With G₀W₀@HSE06, we obtain for rock salt nickel monoxide (start: HSE06) a G0W0 quasiparticle band gap with an HSE06 starting point of 5.00 eV, a G0W0/HSE06 lowest spin-allowed direct bandgap of 5.37 eV, a CBM spin splitting ΔE_CBM (G₀W₀/HSE06) of 0.00 eV and an energy separation between spin-up and spin-down valence band maxima from one-shot GW on HSE06 of 0.00 eV. As measured, it has a band gap of 3.6 eV (direct).
Calculations on calcite-type aluminum orthoborate with r2SCAN0 yield a magnetization M of 0.00 μB per atom.
With HSE06, we obtain for matlockite lead fluorochloride a theoretical Eg of 4.54 eV. Measurements on it find a band gap of 5.2 eV (single crystal, reflection spectroscopy).
With r2SCAN+U+rVV10, we obtain for V₄MgCu₃O₁₄ (P1) a G-modulus of 30 GPa and a Young's modulus of elasticity of 79 GPa.
With r2SCAN, from the optical spectrum, we obtain for CdI2-type rhodium ditelluride a Drude plasma energy ħω_p of 5.36 eV.
With optB86b-vdW, we obtain for Mo₂Ta (I4/mmm) a cell volume per atom of 16.2 A^3/atom.
With r2SCAN, we obtain for the (100) surface of Ba3In2O6 (I4/mmm) a surface energy of 0.82 J/m2.
Calculations on SrCu5Al7 (Imm2) with r2SCAN yield a magnetization M of 0.00 μB per atom.
Calculations on a (101) slab of DyAsTe (Pnma) with r2SCAN+rVV10 yield a surface energy of 0.87 J/m2.
With Boltzmann equation in r2SCAN+U, we obtain for Cu6CrO8Cl (Fm-3m) (remark: without scattering by electrons or spins; metallic, and in good metals electrons carry most of the heat; the lattice part leaves out scattering by electrons, so may be too high) a κL,max/κL,min at 300 K from the r²SCAN+U phonon BTE of 1.00, a κ_lat along the lowest-conductivity axis (T = 300 K, BTE, r²SCAN+U) of 9.03 W/(m K) and an orientation-averaged phonon thermal conductivity at T = 300 K from r²SCAN+U Boltzmann transport calculations of 9.03 W/(m K).
With r2SCAN, we obtain for stannite Cu2CdSiTe4 (I-42m) a κL along a at 300 K (BTE, r2SCAN) of 5.29 W/(m K), a phonon thermal conductivity along b at 300 K from r²SCAN Boltzmann transport calculations of 5.29 W/(m K), a lattice thermal conductivity κL in the c direction at 300 K from the phonon BTE with the r2SCAN functional of 4.12 W/(m K), a phonon MFP at 50% of cumulative κL at 300 K from the Boltzmann transport equation with r2SCAN of 117.3 nm, a direction-averaged phonon thermal conductivity of the isotopically pure crystal at 300 K from the Boltzmann transport equation with r2SCAN of 4.98 W/(m K) and a relative weight of four-phonon processes in the scattering of heat-conducting phonons at 300 K (r2SCAN Boltzmann transport) of 16.9 %.
Calculations on a (213̄0) slab of GaAuO₂ (P6₃/mmc) with r2SCAN yield a surface energy of 1.07 J/m2.
Calculations on CuAg₂SbS₄ (I4̄) with r2SCAN yield a heat of formation of -0.23 eV/atom.
With optB86b-vdW, we obtain for Sn₂Te₃ (R3̄m) a theoretical Eg of 0.00 eV.
Calculations on GaInCu₂Te₄ (I4̄2m) with r2SCAN yield a magnetization M of 0.00 μB per atom.
With r2SCAN, we obtain for Y2MgPd3 (P-3m1) a magnetization M of 0.00 μB per atom.
Calculations on GaNaS₂ (I4̄2d) with r2SCAN+rVV10 yield a mass density of 2.92 g/cc, an E_hull (compound itself excluded from the hull) of -27 meV per atom and a cohesive energy (E_coh) of 3.71 eV/atom.
With a calculation of effective masses (r2SCAN on HSE06's structure, without spin-orbit coupling), we obtain for zircon-type calcium chromate an energy separation between the highest and second-highest valence bands at the VBM k-point of 0.20 eV.
With r2SCAN+rVV10, we obtain for ZnHgTeS (R3m) a magnetization M of 0.00 μB per atom.
Calculations on SnGd (Cmcm) with r2SCAN yield a magnetization M of 0.00 μB per atom.
Calculations on a (031) slab of CuGe₁₂Si₁₆P₃ (P1) with r2SCAN (remark: may be polar) yield a surface energy of 1.21 J/m2.
Calculations on SrIn₂O₄ (strontium indate) (P2₁/c) (temperature: 300) with Boltzmann equation in PET-MAD, on a structure that the potential relaxed and DFT didn't yield an off-diagonal fraction κOD/κL at 300 K (phonon Boltzmann transport, MLFF) of 41.97 %, a four-phonon scattering rate normalized to the total rate for heat-carrying phonons at 300 K (BTE with MLP force constants) of 9.7 %, a MLIP-BTE mean free path Λ50 at 50% thermal conductivity accumulation at 300 K of 12.2 nm, an a-axis lattice thermal conductivity at 300 K (BTE, machine-learned potential) of 1.47 W/(m K), a BTE-calculated LTC along the b axis at 300 K using a machine-learning force field (MLFF) of 1.31 W/(m K) and a lattice thermal conductivity along [001] at 300 K obtained by solving the BTE with MLIP force constants of 1.55 W/(m K).
With r2SCAN+rVV10, we obtain for bismuthinite (bismuth trisulfide) (Pnma) a mass density of 6.81 g/cc, an E_hull (compound itself excluded from the hull) of -83 meV per atom and a cohesive energy (E_coh) of 3.32 eV/atom. Experimentally, it has a density of 6.78 g/cm³ (bismuthinite) and a cohesive energy of 1393.7 kJ/mol (298 K, standard enthalpy of atomisation).
Calculations on Li₂TiSiO₅ (lithium titanium silicate) (Pnma) (temperature: 300) with r2SCAN yield a lattice thermal conductivity κL in the c direction at 300 K from the phonon BTE with the r2SCAN functional of 3.76 W/(m K) and an increase in κL from natural abundance to isotopically pure at 300 K in r2SCAN of 0.99 %.
Calculations on the (0001) surface of RbK2Ag3P2 (R-3m) with r2SCAN+rVV10 yield a surface energy of 0.40 J/m2.
Calculations on Cu2MgSnTe4 (I-42m) with r2SCAN yield a cell volume per atom of 30.0 A^3/atom.
Calculations on SrCa3O4 (Pm-3m) with r2SCAN yield a κL along a at 300 K (BTE, r2SCAN) of 11.02 W/(m K), a phonon thermal conductivity along b at 300 K from r²SCAN Boltzmann transport calculations of 11.02 W/(m K), a lattice thermal conductivity κL in the c direction at 300 K from the phonon BTE with the r2SCAN functional of 11.02 W/(m K), a phonon MFP at 50% of cumulative κL at 300 K from the Boltzmann transport equation with r2SCAN of 72.9 nm, a direction-averaged phonon thermal conductivity of the isotopically pure crystal at 300 K from the Boltzmann transport equation with r2SCAN of 11.10 W/(m K) and a relative weight of four-phonon processes in the scattering of heat-conducting phonons at 300 K (r2SCAN Boltzmann transport) of 9.0 %.
Calculations on Na2CdSnS4 (I-4) with r2SCAN+rVV10 yield a mass density of 3.26 g/cc, an E_hull (compound itself excluded from the hull) of 51 meV per atom and a cohesive energy (E_coh) of 3.35 eV/atom.
Calculations on MnCo3Ga4 (Cm) (gap: HSE06) with Meep, on r2SCAN yield a mask-induced best-focus difference between two pitches of 8.1 nm and a dense-line contrast of the mask of 92.5 %.
With r2SCAN, we obtain for Mg2TeSe (R3m) a mass density of 3.54 g/cc, an E_hull (compound itself excluded from the hull) of 30 meV per atom and a cohesive energy (E_coh) of 3.29 eV/atom.
Calculations on AlTl₂F₅ (P4/mmm) with r2SCAN+rVV10 yield a magnetization M of 0.00 μB per atom.
With Boltzmann equation in the hybrid HSE06, we obtain for Co4ZnGa11 (P2/m) an off-diagonal share of the lattice thermal conductivity at 300 K in an HSE06 BTE calculation of 11.66 % and an average phonon linewidth-to-frequency ratio at 300 K from the Boltzmann transport equation with HSE06 of 2.25 %.